Calculated properties

With PET-OMat-S (machine-learned potential), we obtain for Bi2VAsO8 [I-4] (-0.8% biaxial strain in the (110) plane) a volume of 13 Å³/atom.

Calculations on CrAlHfN3 [I4mm] with GGA-PBEsol yield a density of states within about 0.2 eV of the Fermi level of 0.173 states/eV per atom, a spin polarisation near the Fermi level of -40.11 % and a largest spin moment on one atom of 2.327 μB.

Calculations on Al3B5P8 [P3m1] with PBE+D3(BJ) yield a density of states within about 0.4 eV of the Fermi level of 0.211 states/eV per atom.

Calculations on NaAgSn [P63/mmc] (on the lattice of NaCuSn) with GGA-PBE yield a mean distance to the nearest neighbour of 2.869 Å and a mean distance from the Ag site to its 3 nearest neighbours of 2.729 Å.

Calculations on triclinic Cd3Br4Cl2 [P-1] with r²SCAN yield a calculated band gap of 3.3 eV.

With PBE0, we obtain for CsPbCl3 [Pnma] a calculated smallest direct gap of 5.194 eV.

Calculations on V3CrO8 [Immm] with GGA-PBE yield a calculated band gap of 0.0 eV.

With r²SCAN, we obtain for tetragonal YSc2InN4 [I-4m2] an electron effective mass of 0.34 m_e.

Calculations on monoclinic HfNb2O6 [C2] (lattice fixed to that of HfTi2O6) with GGA-PBE yield a density of states within about 0.2 eV of the Fermi level of 0.620 states/eV per atom.

With GGA-PBEsol, we obtain for Si2GeO6 [C222] (+1% uniaxial strain along [100]) an energy relative to the unstrained cell of 0.477 meV/atom and a uniaxial stress, positive in tension of 1.188 GPa.

Calculations on LaB6 [Pm-3m] with MS2 yield a volume of 10 Å³/atom. In the lab, it shows a volume of 10.26 Å³/atom (diffraction).

Calculations on orthorhombic Bi2TaSbO8 [Immm] with r²SCAN yield a volume of 14 Å³/atom.

With r²SCAN, we obtain for scheelite CaWO4 (at a pressure of 6 GPa) an electron effective mass of 3.75 m_e.

Calculations on MgZnSn2O6 [Pm] (+0.5% uniaxial strain along [010]) with GGA-PBEsol (remark: doubtful) yield a hole mass (harmonic mean over directions) of 0.701 m_e.

With HSE06@PBE, we obtain for orthorhombic BaSnZr2O6 [Pmm2] a calculated smallest direct gap of 4.343 eV.

Calculations on trigonal CdZnSSe [P3m1] (uniaxial strain ε = +1.2% along [0001]) with PET-OMAD-S (machine-learned potential) (remark: without LO-TO splitting) yield a highest zone-center phonon of 270 cm-1.

With GGA-PBE, we obtain for tetragonal ordered CoGe0.4Si0.6 [P4/mmm] a magnetic moment of 0.3 μB/atom.

With GGA-PBE, we obtain for cubic BaSrMgReO6 [F-43m] (uniaxial strain ε = +0.75% along [001]) a magnetic moment of 0.1 μB/atom.

With GGA-PBE, we obtain for an atomically thin sheet of Ge2MoCrTe6 (biaxially strained in plane by -1%) a largest spin moment on one atom of 3.125 μB, an energy relative to the unstrained cell of 1.915 meV/atom and a mean in-plane stress, positive in tension of -0.650 N/m.

With BLYP+D3, we obtain for rock-salt MgS [Fm-3m] a volume of 18 Å³/atom. Experimentally, it has a volume of 17.61 Å³/atom (diffraction).

Calculations on orthorhombic CdSn2O5 [Cmcm] with GGA-PBE yield a longest distance from Cd to its first shell of neighbours of 2.489 Å.

Calculations on tetragonal EuTa2O6 [P4/mmm] (-2.4% biaxial (001) strain at constant perpendicular cell length) with PET-OMat-S (machine-learned potential) yield an energy relative to the unstrained cell of 25.80 meV/atom and a mean in-plane stress, positive in tension of -13.00 GPa.

Calculations on orthorhombic Fe7Co [Cmmm] with GGA-PBE yield a density of states within about 0.2 eV of the Fermi level of 0.861 states/eV per atom, a spin polarisation near the Fermi level of 30.55 % and a largest spin moment on one atom of 2.372 μB.

With GW (G0W0 from PBE), we obtain for tetragonal PbTiO3 [P4mm] a calculated band gap of 3.8 eV.

With GGA-PBEsol, we obtain for cubic Co [Fd-3m] a density of states within about 0.2 eV of the Fermi level of 1.247 states/eV per atom, a spin polarisation near the Fermi level of -74.13 % and a largest spin moment on one atom of 1.769 μB. As measured, Co (P63/mmc) has an ordered moment of 1.72 μB (for Co, 0 K, neutron diffraction).

With GGA-PBE, we obtain for BAlAs2 [P-4m2] a lowest optical phonon at the zone centre (negative if imaginary) of 122.7 cm⁻¹.

Calculations on rhombohedral GeBiSbS4 [R3m] with LDA (remark: doubtful: the gap is so narrow that the bands may be inverted) yield an electron effective mass of 0.20 m_e.

Calculations on Ti2CN [P4/mmm] with GFN1-xTB (tight binding) yield a lowest optical phonon at the zone centre (negative if imaginary) of 228.6 cm⁻¹.

Calculations on monoclinic Sn4SSeTe2 [P2/m] (biaxially strained by +3% in the (001) plane) with GGA-PBE yield a volume of 30 Å³/atom.

With GGA-PBE, we obtain for Ti2V3Mo3 [Pmm2] a density of 7.375 g/cm³, a mean distance to the nearest neighbour of 2.617 Å, a lattice constant a of 3.100 Å, a lattice constant b of 4.494 Å, a lattice constant c of 8.672 Å and a mean distance from the Ti site to its 14 nearest neighbours of 2.894 Å.

With PET-OMat-S (machine-learned potential), we obtain for monoclinic LiCo2S2O2 [Cm] (biaxially strained by +0.8% in the (001) plane) an energy relative to the unstrained cell of 0.774 meV/atom and a mean in-plane stress, positive in tension of 1.230 GPa.

With MACE-MPA-0 (machine-learned potential), we obtain for orthorhombic Sn2ZnO3 [Immm] a formation energy of -1.2 eV/atom.